First-principles data

At the DFT-HSE06 level, WMoSiGe3 in Cm (+1% uniaxial strain along [100], other dimensions held) shows a calculated E_g of 0.00 eV.

At the CAM-B3LYP level, stannite Cu2ZnGeSe4 in I-42m (under +3.6% shear between [001] and [100]) shows a calculated minimum direct band gap of 3.355 eV, an elastic strain energy of 4.036 meV/atom and a tangential stress of 1.608 GPa. In experiments on unstrained Cu2ZnGeSe4 (I-4), the band gap is 1.38 eV (powder, diffuse reflectance).

According to r2SCAN+D3(BJ)-ATM, Si5C3 in R3m (+1% strain applied along the [0001] axis) has a cell volume per atom of 12.4 Å3/atom.

At the MEAM (force field) level, fcc Pt (+3% strain applied along the [001] axis) shows an elastic strain energy of 6.403 meV/atom and a σ (uniaxial, tension positive) of 4.695 GPa.

According to r2SCAN+SOC, TaNb3CN in Cm (constrained to the TaMo3CN lattice) has a density of electronic states g(E) within roughly 0.2 eV on either side of the Fermi level of 0.595 states/eV per atom.

According to DFT-PBEsol, Be2Zn3Se3TeS in Cm has a bulk modulus K of 69 GPa.

According to DSH, Rb2AcBiS4 in P2/m (pressurized to 4 GPa) has a calculated minimum direct band gap of 3.452 eV.

According to HISS, Ca2LaNi in P4mm has a calculated E_g of 0.00 eV.